Simulation summary

PBEsol predicts that NbVO5 (space group Pnma) (+2.4% biaxial strain in the (001) plane) has a lattice constant a of 12.18 Å, a lattice constant b of 5.685 Å, a lattice constant c of 6.776 Å, a density of 3.168 g/cm³, a mean distance to the nearest neighbour of 1.769 Å and a shortest distance from V to its first shell of neighbours of 1.695 Å.
PBE+U gives ScBiMn2O6 (space group R3) a lattice constant a of 5.419 Å and a lattice constant c of 14.36 Å.
PBEsol predicts that Pb3HgSnS5 (space group I4mm) (at 1 GPa) has a lattice constant a of 4.098 Å, a lattice constant c of 28.55 Å, a density of 7.627 g/cm³, a mean distance to the nearest neighbour of 2.754 Å, a shortest distance from S to its first shell of neighbours of 2.633 Å and a longest distance from S to its first shell of neighbours of 3.064 Å.
PBE gives Ge3Si7 (space group R3m) (at 6 GPa) a lattice constant a of 3.847 Å, a lattice constant c of 47.07 Å, a density of 3.423 g/cm³, a mean distance to the nearest neighbour of 2.341 Å, a shortest distance from Si to its first shell of neighbours of 2.320 Å and a longest distance from Si to its first shell of neighbours of 2.374 Å.
PBEsol predicts that CePd2Si2 (space group I4/mmm) (-2.4% biaxial strain in the (001) plane) has a lattice constant a of 4.033 Å, a lattice constant c of 10.24 Å, a density of 8.153 g/cm³, a mean distance to the nearest neighbour of 2.531 Å, a shortest distance from Si to its first shell of neighbours of 2.335 Å and a longest distance from Si to its first shell of neighbours of 2.451 Å. As measured, unstrained CePd2Si2 (ThCr2Si2 type, I4/mmm) has a = 4.237, c = 9.888 Å (powder diffraction).
PBE+D3(BJ) gives NbTaS4 (space group P2/m) (at 1 GPa) a lattice constant a of 5.683 Å, a lattice constant b of 3.311 Å, a lattice constant c of 5.736 Å, a density of 6.187 g/cm³, a mean distance to the nearest neighbour of 2.459 Å and a mean distance from the Ta site to its 6 nearest neighbours of 2.458 Å.
PBE predicts that In3Al2As3Sb2 (space group R3m) has a lattice constant a of 4.380 Å, a lattice constant c of 53.80 Å, a density of 4.830 g/cm³ and a mean distance to the nearest neighbour of 2.635 Å.
PBE predicts that Sc3InN4 (space group R-3m) (-0.8% biaxial strain in the (0001) plane) has a lattice constant a of 3.214 Å, a lattice constant c of 31.57 Å, a density of 5.394 g/cm³, a mean distance to the nearest neighbour of 2.260 Å, a shortest distance from N to its first shell of neighbours of 2.240 Å and a longest distance from N to its first shell of neighbours of 2.322 Å.
PBEsol gives MnB2 (space group P6/mmm) (at 15 GPa) a lattice constant a of 2.949 Å, a lattice constant c of 2.803 Å, a density of 6.022 g/cm³, a mean distance to the nearest neighbour of 1.870 Å, a shortest distance from B to its first shell of neighbours of 1.703 Å and a longest distance from B to its first shell of neighbours of 1.703 Å. Experimentally, MnB2 (hexagonal, P6/mmm) at ambient pressure has a = 3.009, c = 3.037 Å and a density of 5.3 g/cm³ (298 K).
PBEsol gives hexagonal MoP a lattice constant a of 3.211 Å, a lattice constant c of 3.173 Å, a density of 7.440 g/cm³, a mean distance to the nearest neighbour of 2.440 Å and a shortest distance from Mo to another atom of 2.440 Å. Measurements on it find a = 3.23, c = 3.2 Å (WC type) and a density of 7.34 g/cm³ (hexagonal, 298 K).
PBE+D3(BJ) predicts that IrTe2 (space group P-3m1) (+0.75% uniaxial strain along [11-20]) has a lattice constant a of 3.935 Å, a lattice constant c of 5.280 Å, a density of 10.44 g/cm³, a mean distance to the nearest neighbour of 2.657 Å, a shortest distance from Ir to its first shell of neighbours of 2.657 Å and a longest distance from Ir to its first shell of neighbours of 2.659 Å. As measured, unstrained IrTe2 (CdI2 type, P-3m1) has a = 3.93 Å. As measured, unstrained IrTe2 (P-3m1) has a density of 10.3 g/cm³ (X-ray density).
PBEsol gives Co3Al5 (space group Pm) (-2% biaxial strain in the (001) plane) a lattice constant a of 4.188 Å, a lattice constant b of 2.709 Å, a lattice constant c of 8.898 Å, a density of 5.277 g/cm³, a mean distance to the nearest neighbour of 2.413 Å and a shortest distance from Al to its first shell of neighbours of 2.369 Å.
PBEsol predicts that Hf3NbSe8 (space group Pm-3m) (at 4.5 GPa) has a lattice constant a of 6.341 Å, a density of 8.209 g/cm³ and a mean distance to the nearest neighbour of 2.725 Å.
PBE+U predicts that NaPbFe2F9 (space group C2/c) has a lattice constant a of 7.399 Å, a lattice constant b of 12.63 Å, a lattice constant c of 7.740 Å and a β of the conventional cell of 93.10 °. As measured, NaPbFe2F9 (C2/c) has a = 7.308, b = 12.559, c = 7.64 Å (X-ray powder diffraction, on the paper's own axes).
PBEsol gives SrPtBi (space group P-6m2) (at 2 GPa) a lattice constant a of 4.712 Å, a lattice constant c of 4.004 Å, a density of 10.60 g/cm³, a mean distance to the nearest neighbour of 2.940 Å and a mean distance from the Sr site to its 12 nearest neighbours of 3.378 Å.
PBEsol predicts that HgIn (space group R-3m) has a lattice constant a of 3.570 Å, a lattice constant c of 13.25 Å, a density of 10.74 g/cm³ and a mean distance to the nearest neighbour of 3.021 Å. In experiments on it, a = 3.572, c = 13.168 Å (diffraction).